Simulation summary

## PoOI2 (space group P21/m)
r2SCAN+rVV10 results
calculated density: 6.26 g/cm3
energy relative to competing phases: 3 meV atom⁻¹
atomisation energy per atom: 2.63 eV atom⁻¹

## Sr3La4Cu7O21 (space group R3)
DFT-r2SCAN results
total magnetic moment per atom: 0.0 μ_B/atom

## HfZr2 (space group P-6m2), (11-22) facet
DFT-r2SCAN results
surface energy per unit area: 1.8 J m⁻²

## solid solution of 10 mol% GaSb in AlSb, Zn-doped at a level of 10^18 cm⁻³, grown under hydrogen (10^−3 bar, 520 °C, anion share 0.5) and thermally annealed at 350 °C
r2SCAN results
log10 of the free hole concentration p in cm⁻³: 17.89
acceptor ionization energy EA: 0.0311 eV
solute supersaturation Δμ: -0.708 eV

## URuSb2 (space group P4/nmm)
DFT-r2SCAN results
maximum on-site magnetic moment: 2.30 Bohr magnetons
μ0M: 0.00 T
magnitude of the spin polarisation P at the Fermi energy: 0.0 %
ferromagnetic stabilization energy relative to the lowest competing magnetic order: -51 meV per magnetic atom

## PbMg2I6 (space group P-3m1)
a fit to the RPA's screening (on r2SCAN's bands) results
inverse screening length: 1.15 Å⁻¹

## CaYNi4 (space group F-43m), point defect H_i
DFT-PBE results
H binding energy (one added atom): 0.35 eV
V(host + one H atom) − V(host): 4.9 Å3
change in total magnetic moment of the cell on adding one H atom: 0.00 Bohr magnetons

## β-SO3 (space group P21/c)
DFT-HSE06 results
theoretical smallest valence-to-conduction band separation at the same k-point: 7.59 eV

## Ba2Mn2O5 (space group Pbam)
r2SCAN+U results
calculated density: 6.07 g/cm3

## Pb4Hf2Ta2O13 (space group Imm2)
r2SCAN+rVV10 results
total magnetic moment per atom: 0.0 μ_B/atom

## HfO2: monoclinic HfO2 with 2 O added, in charge state −2, structure bd5dfc
PBEsol results
total energy change from the initial state: 0.10 eV

## MgCuGe (space group P4/nmm), (111) facet
DFT-PBE results
surface energy per unit area: 0.9 J m⁻²

## BaIn2O4 (space group Pnma)
DFT-HSE06 results
theoretical energy band gap: 3.4 eV
measured: BaIn2O4 (monoclinic, P21/c): band gap = 2.8 eV (powder, diffuse reflectance)

## HfTa2BeB5 (space group C2)
DFT-r2SCAN results
E_f: -0.8 eV atom⁻¹

## TiTe3 (titanium tritelluride) (space group P21/m)
rev-vdW-DF2 results
atomic volume: 27 Å³/atom

## Si(111) terminated with 2/3 Br and 1/3 CN
DFT-PBEsol results
grafting energy (ΔE_graft): -0.462 eV per site

## Ba2PbUO6 (space group P21/c)
DFT-r2SCAN results
total magnetic moment per atom: 0.0 μ_B/atom

## RbKCuP (space group P21/m)
r2SCAN+rVV10 results
total magnetic moment per atom: 0.0 μ_B/atom

## BaCo2Ge2 (space group I4/mmm), (001) facet
DFT-r2SCAN results
surface energy per unit area: 0.8 J m⁻²

## Σ3(111) grain boundary in niobium decorated with carbon and rhenium
PBE results
solute segregation energy: -0.230 eV per solute
Rice–Wang embrittling potency: -0.367 eV per solute
GB excess volume: 0.670 angstrom

## Rb2ZrO3 (space group Cmcm)
DFT-r2SCAN results
area-averaged γ of the equilibrium crystal shape (ECS): 0.47 J m⁻²
Wulff area ratio A_{hkl}/A_total for the dominant form: 50 %
flatness of the minimum-surface-energy crystal shape: 1.01
elongation of the crystal's equilibrium form: 1.75
sphericity of the Wulff shape: 0.89
formation energy of a 5 nm nanoparticle: -2.587 eV atom⁻¹

## Na2PdF4 (space group P21/c)
r2SCAN+rVV10 results
E_f: -2.3 eV atom⁻¹

## Nb20Al4Sn12O (space group P-62m), spin-unpolarized
DFT-r2SCAN results
atomic volume: 18 Å³/atom

## Au2Be (space group I4/mmm)
DFT-PBE results
total magnetic moment per atom: 0.0 μ_B/atom